Calculations on a neutral S-on-Na antisite (site 2 of 2) in beta-NaS (supercell size: 32 atoms, chemical potential limit: Na-rich) with PBEsol yield a defect formation enthalpy ΔHf of 4.5 eV.
With PET-OMAD-S+D3(BJ) (machine-learned potential), we obtain for a free-standing 2D crystal of ordered WS1.5Se0.5 in #8 (layer count 1) a cleavage energy of 0.9 J/m^2.
Calculations on K3Pb in #221 with PBEsol yield a volumetric mass density of 3.025 g/cm^3, a ⟨dNN⟩ of 3.979 Å, a length of lattice vector a of 5.627 Å, a mean K–neighbor distance (12 nearest neighbors) of 3.979 Å and a mean Pb–neighbor distance (12 nearest neighbors) of 3.979 Å.
Calculations on ZnCdP2O6 in #146 with PBE+D3 yield a heat of formation of -1.5 eV/atom.
With r2SCAN, we obtain for the (001) surface of rock-salt YAs (thickness t = 11.7 Å) a DOS near EF (about ±0.2 eV) of 0.048 states/eV per atom.
Calculations on the (001) surface of InI in #63 (thickness t = 7.0 Å) with PET-OMat-S (machine-learned potential) yield a γ_surf of 0.1 J/m^2.
With PBE, we obtain for the (100) surface of gamma-MoNi3 (thickness t = 4.2 Å) a calculated VBM–CBM gap of 0.0 eV.
Calculations on a sheet of Sc3BiS2Se2Te2 with LDA (remark: doubtful) yield an electron affinity of 5.4 eV.
Calculations on the (100) surface of LaIrGe3 in #107 (thickness t = 11.2 Å) with r2SCAN yield a γ_surf of 1.0 J/m^2.
Calculations on Ta2NbC3 in I4/mmm with PW91 (remark: doubtful: it includes the strain energy of another functional's geometry) yield a heat of formation of -0.7 eV/atom.
With PET-OMat-S (machine-learned potential), we obtain for the (11-20) surface of HfVN2 in #187 (thickness t = 3.6 Å) a γ_surf of 1.4 J/m^2.
Calculations on a sheet of NiSBr in Pmmn (1 layer) with LDA yield an E_vac − EF of 5.7 eV.
With LDA, we obtain for the (101) surface of Bi2O2Se in #139 (thickness t = 3.7 Å) a ⟨dNN⟩ of 2.265 Å, a slab thickness d between the centres of the outermost atoms of 1.928 Å and a minimum interatomic distance of 2.104 Å.
Calculations on SnOS in #198 with revTPSS (remark: doubtful: it includes the strain energy of another functional's geometry) yield a heat of formation of -0.9 eV/atom.
With PBEsol, we obtain for a (10-10) surface slab of AuZnGa (film thickness ~12 Å, plane indexed on the ordered lattice, Cu replacing the outermost Au atoms) a DOS near EF (about ±0.2 eV) of 0.379 states/eV per atom.
With PBE+D3(BJ), we obtain for In3Al6CN8 in #1 (middle dopant pair) (remark: doubtful: it includes the strain energy of another functional's geometry) a defect–defect interaction energy (negative if attractive) of -0.383 eV.
With PBE, we obtain for Y3TlZnAs4 in #215 a heat of formation of -0.8 eV/atom.
Calculations on a sheet of PbCl2 with HSEsol yield an electron affinity of 4.0 eV.
Calculations on Ga2NAs in #160 with PBE yield a volume per atom of 17 Å3/atom.
With PET-MAD-S 1.6 (machine-learned potential), we obtain for a neutral Si vacancy in ordered Sn0.5Ge0.25Si0.25 in #115 (32-site supercell, all Δμ = 0 relative to the elemental phases) a defect formation enthalpy ΔHf of 1.5 eV.
Calculations on the (11-20) surface of MnSb in #194 (thickness t = 4.0 Å) with r2SCAN yield a DOS near EF (about ±0.2 eV) of 0.490 states/eV per atom, a spin polarization near EF of 8.62 % and a largest atomic spin magnetic moment of 3.640 μ_B.
With LDA, we obtain for I replacing Te in tetradymite-type Sb2SeTe2 (substituted fraction x = 1/14) a calculated widest gap in the density of states around EF of 0.217 eV and a calculated HOMO-LUMO gap of 0.000 eV. As measured, undoped Sb2SeTe2 (R-3m) has a band gap of 0.34 eV (296 K, optical transmission).
Calculations on the (010) surface of GeCSi6 in #8 (thickness t = 5.6 Å) with PBEsol (remark: doubtful: it includes the strain energy of another functional's geometry) yield a γ_surf of 1.3 J/m^2.
With PBEsol, we obtain for a neutral Hg vacancy in Cd3HgS3Se in P3m1 (32-atom cell, from the pure elements) (remark: doubtful) a defect formation enthalpy ΔHf of 2.5 eV.
With PET-MAD-S 1.6 (machine-learned potential), we obtain for the (101) surface of phi-AgIn2 in I4/mcm (8.9 Å film) a γ_surf of 0.6 J/m^2.
Calculations on a free-standing 2D crystal of HfSn3S4Se4 with LDA yield a directionally averaged hole effective mass (harmonic mean) of 0.411 mₑ.
With PBE+SOC, we obtain for Bi replacing Si (site 1 of 3) in ordered Sn0.25Si0.25Ge0.5 in #6 (substituted fraction x = 1/6) (remark: doubtful: it includes the strain energy of another functional's geometry) a substitutional energy of 0.7 eV.
Calculations on a neutral Ga vacancy in GaAlO3 in #148 (40-site supercell, all Δμ = 0 relative to the elemental phases) with MACE-MPA-0 (machine-learned potential) yield a defect formation enthalpy ΔHf of 8.9 eV.
With HSE06, we obtain for the (10-10) surface of wurtzite AlN in P63mc (8.1 Å film) a calculated Eg (direct) of 3.828 eV. In the lab, bulk AlN (2H, P63mc) shows a band gap of 6.2 eV (300 K).
Calculations on a neutral Rb interstitial in RbAuIBr2 in #2 (30-site supercell, all Δμ = 0 relative to the elemental phases) with r2SCAN yield a defect formation enthalpy ΔHf of -2.3 eV.
With PBE, we obtain for the (001) surface of Al4GeO8 in #12 (thickness t = 7.6 Å) an electron affinity of 4.9 eV.
With PBEsol, we obtain for Ga2AlAsN2 in #6 (remark: doubtful: the cells may differ in a second way, such as a distortion that only some of them made, so their differences needn't come from the stated change) a DOS near EF (about ±0.4 eV) of 0.104 states/eV per atom.